Computed values

rhombohedral Li4BaSb2 (R-3m, no. 166), under +4.5% shear between [0001] and [11-20] / DFT-PBEsol / threshold energy for strong absorption (10 per micrometer): 1.486 eV / optical reflectance for 589 nm light: 38.46 % / n(589 nm): 3.704 / extinction coefficient at 589 nm: 1.396 / n(193 nm): 0.823 / extinction coefficient at 193 nm: 1.793
tetragonal CoMoTiHf (P4mm, no. 99) / DFT-PBEsol (remark: doubtful) / magnetic moment: 0.08 μB/atom
monoclinic Cd2Ca3As4 (C2/m, no. 12) / DFT-r2SCAN / B_0: 50 GPa
tetragonal CHN, pressurized to 2 GPa / optB86b-vdW / volume per atom: 10.8 Å³ per atom
monoclinic PuRb2O2Cl4 (C2/m, no. 12), biaxial ε_∥ = +2.4%, (001) plane / mBEEF / volume per atom: 28.4 Å³ per atom [measured: unstrained PuRb2O2Cl4 (C2/m): volume 26.12 Å³/atom (100 K, diffraction)]
monoclinic Ag2MgSiSSe3 (Cm, no. 8) / OFR2 / formation energy: -0.56 eV atom⁻¹
monoclinic Pb3Cd5S7Te (Cm, no. 8) / SG4 / formation energy: -0.40 eV atom⁻¹
tetragonal Zn3Au5 (P4/mmm, no. 123), pressurized to 5 GPa / DFT-HSE06 / volume per atom: 15.7 Å³ per atom
Ag2SiSeTe2 (Cmc21), -0.8% biaxial strain in the (100) plane / DFT-PBEsol / theoretical E_gap: 0.30 eV
triclinic C5H12Cl2N4OZn (P-1, no. 2) / r2SCAN+D3(BJ) / lattice constant b: 7.866 Å / length of lattice vector c: 8.953 Å / crystal density: 1.811 g cm⁻³ / mean nearest-neighbor separation: 1.247 Å / d_min(Zn–first shell): 1.962 Å / d_max from Zn to its first coordination shell: 2.279 Å [measured: a = 7.878, b = 7.895, c = 9.16 Å (single crystal, 100 K, single-crystal X-ray diffraction, on the paper's own axes)]
trigonal HgSiSe (P3m1, no. 156), pressurized to 1 GPa / DFT-PBEsol / volume per atom: 21.1 Å³ per atom
rhombohedral HgNi2AgSc4 (R-3m, no. 166) / BLYP / density of states N(E) averaged over approximately E_F ± 0.2 eV: 0.793 states/eV per atom
orthorhombic GaRh2As (Pmc21, no. 26) / DFT-PBEsol / formation energy: -0.55 eV atom⁻¹
orthorhombic Zn2HgCdS4 (Aem2, no. 39) / N12 / volume per atom: 22.0 Å³ per atom
trigonal Co3Mn8Nb (P3m1, no. 156) / DFT-PBEsol / magnetic moment: 0.31 μB/atom
orthorhombic V3Ta3N10 (Amm2, no. 38), biaxial ε_∥ = +0.5%, (001) plane / PET-OMAD-S (machine-learned potential) / volume per atom: 11.7 Å³ per atom
monoclinic BiZrBa2O6 (P21/c, no. 14) / SevenNet-l3i5 (machine-learned potential) (remark: doubtful) / formation energy: -2.49 eV atom⁻¹
α-AgGaO2 (R-3m) / PET-OMat-S (machine-learned potential) / modulus of rigidity (Hill average): 45.30 GPa / isotropic Young's modulus in the Voigt–Reuss–Hill (VRH) scheme: 121.8 GPa / elastic modulus C11: 212.7 GPa / elastic modulus C12: 74.35 GPa / elastic modulus C13: 63.52 GPa / elastic modulus C33: 375.0 GPa
hexagonal GaNiPtSc (P63mc, no. 186) / DFT (LDA) / density of states N(E) averaged over approximately E_F ± 0.2 eV: 0.656 states/eV per atom
hexagonal Sn2V (P6422, no. 181), lattice parameters set to NbSn2 values / PBEsol+DMFT / largest local d moment surviving at long times in the paramagnet: 1.041 μ_B / highest instantaneous on-site magnetic moment of the d electrons: 2.305 μ_B / m*/m_band: 1.992
tetragonal Ni2RhMo (P4/mmm, no. 123) / r2SCAN+rVV10 / theoretical E_gap: 0.00 eV
orthorhombic NiPt (Pmmn, no. 59) / optPBE-vdW (remark: doubtful) / average Fermi velocity: 2.442 10⁵ m/s
Sc3In2Ga2N7 (R3m) / MACE-MPA-0 (machine-learned potential) (remark: without LO-TO splitting) / maximum zone-center phonon frequency (no LO-TO splitting): 557 cm^-1
monoclinic Pb3Te2Br2 (C2/m, no. 12), biaxial ε_∥ = +0.75%, (001) plane / DFT-r2SCAN / lattice constant a: 15.28 Å / lattice constant b: 4.613 Å / length of lattice vector c: 7.948 Å / crystal density: 6.336 g cm⁻³ / mean nearest-neighbor separation: 3.082 Å / d_min(Pb–first shell): 3.048 Å